Q: What does PET-OMAD-S+D3(BJ) (machine-learned potential) give for 2H epsilon-GaSe?
A: The average volume per atom is 23 Å³/atom.
In experiments on GaSe (P-6m2), the volume is 24.14 Å³/atom (diffraction).

Q: What does PBEsol give for cadmium cobalt oxide (CdCoO3) (P4/mmm) (starting from the P4/mmm structure)?
A: The average volume per atom is 10 Å³/atom.